PET-OMat-S (machine-learned potential) predicts that Co4 Zn1 (space group I4/m) (at p = 8 GPa) has an average volume per atom of 11 Å³ per atom. r²SCAN gives InSbNAs (space group R3m) an average volume per atom of 22 Å³ per atom. r²SCAN predicts that Ge1 Ni1 Ti1 (space group Pnma) (biaxially strained by +1.5% in the (001) plane) has an average volume per atom of 14 Å³ per atom. MACE-MPA-0+D3(BJ) (machine-learned potential) gives CN (space group Pnnm) (+1% uniaxial strain along [010]) an average volume per atom of 6 Å³ per atom. r²SCAN+D4 gives InGa3PSb3 (space group Amm2) an average volume per atom of 28 Å³ per atom. GGA-PBEsol predicts that Al1 In1 Mo2 O8 (space group P-3m1) (biaxially strained by +1% in the (0001) plane) has an average volume per atom of 16 Å³ per atom. MS-B86bl gives YTiHfIr2 (space group I-4m2) an average volume per atom of 20 Å³ per atom. MACE-MPA-0 (machine-learned potential) gives C3 Ca2 Sc1 (space group Immm) an average volume per atom of 17 Å³ per atom. HISS predicts that ordered Nb0.5Ta0.5B (space group Pmc2_1) has an average volume per atom of 11 Å³ per atom. SevenNet-0 (machine-learned potential) gives Cd1 Sb2 Sr2 (space group Cmc2_1) an average volume per atom of 34 Å³ per atom. rev-vdW-DF2 gives Ba4 Pb1 Te5 (space group I4/mmm) an average volume per atom of 42 Å³ per atom. r²SCAN predicts that KNaMg2Bi2 (space group P4mm) has an average volume per atom of 32 Å³ per atom. r²SCAN gives Au6 Ta1 V1 (space group Cmmm) an average volume per atom of 17 Å³ per atom. r²SCAN predicts that Al1 Co1 Ge1 (space group P4/nmm) has an average volume per atom of 14 Å³ per atom. PET-OMat-S (machine-learned potential) predicts that Fe2 Mn1 Pt3 (space group P2/m) (remark: not the ground state) has an average volume per atom of 14 Å³ per atom. Measurements on SrSiO3 (C2/c) find a volume of 14.92 Å³/atom (293 K, diffraction). HSE predicts that strontium metasilicate (SrSiO3) (space group R-3) has an average volume per atom of 12 Å³ per atom. LDA gives In2 Sc3 Te6 Tl1 (space group C2/m) an average volume per atom of 29 Å³ per atom. r²SCAN gives Ga4 Sc1 Ta2 (space group I4/mmm) an average volume per atom of 17 Å³ per atom. r²SCAN+rVV10 gives Hf1 S1 Se1 (space group P2_1/m) an average volume per atom of 24 Å³ per atom. TPSS gives Pd2 Ti1 (space group I4/mmm) an average volume per atom of 15 Å³ per atom. HSE gives Al6 As1 N2 P2 Sb1 (space group P1) an average volume per atom of 18 Å³ per atom. HSE06+D3(BJ) predicts that AsPO2F6 (space group P-1) has an average volume per atom of 13 Å³ per atom. GGA-PBEsol gives Ge1 Ta1 Ti1 (space group P-62m) an average volume per atom of 16 Å³ per atom. GGA-PBEsol gives P1 S1 Se2 Tl1 (space group Immm) an average volume per atom of 25 Å³ per atom.